First-principles data

Task: estimate the r2SCAN result for double perovskite WCoCa2O6.
Answer: lattice constant a 5.391 Å, lattice constant b 5.572 Å and lattice constant c 9.367 Å
In the lab, it shows a = 5.425 Å (powder diffraction, on the paper's own axes).